DFT results

| formula | space group | system | experiment | theory | remark | top zone-centre optical mode [cm^-1] |
|---|---|---|---|---|---|---|
| CsI | Fm-3m | +1.5% biaxial strain in the (001) plane | unstrained CsI (Pm-3m): highest zone-centre phonon 63.7 cm⁻¹ (give or take 1.7) | DFT (PBEsol) | without LO-TO splitting | 65 |